Task: estimate the r²SCAN result for La2Co3Te in R-3m.
Answer: net magnetic moment μ 0.00 Bohr magnetons per atom

Q: What does r²SCAN give for BaSiN2 in I-42d?
A: The density is 5.56 g cm⁻³, the decomposition energy ΔEd (compound minus competing phases) is 111 meV/atom and the cohesive energy per atom is 5.33 eV/atom.

Q: What does r2SCAN+U give for CaVF6 (calcium vanadium fluoride) in Fm-3m (element: K)?
A: The average K binding energy at interstitial sites is 3.79 eV/atom, the average K insertion potential vs. K metal is 3.79 V, the volume expansion upon K insertion is 5.8 %, the ΔE vs. competing phases (K-filled host) is 39 meV/atom and the abs(ΔV)/number of K atoms inserted is 8.0 Å³.

Q: What does r²SCAN give for ThCo2Si2 (thorium cobalt silicide) in I4/mmm?
A: The net magnetic moment μ is 0.29 Bohr magnetons per atom.

Q: What does r²SCAN give for K2AgF5 (potassium silver fluoride) in C2?
A: The average volume per atom is 18.9 Å³/atom.

Task: estimate the rev-vdW-DF2 result for La2SnI2 (lanthanum tin iodide) in R-3m.
Answer: average volume per atom 39.6 Å³/atom

Q: What does GGA-PBE give for potassium tetrafluoroaurate in I4/mcm?
A: The average volume per atom is 18.6 Å³/atom.
When KAuF4 (I4/mcm) is measured, the volume is 17.01 Å³/atom (diffraction).

Task: estimate the HSE result for KCuSe (potassium copper selenide) in P63/mmc.
Answer: calculated VBM–CBM gap 1.41 eV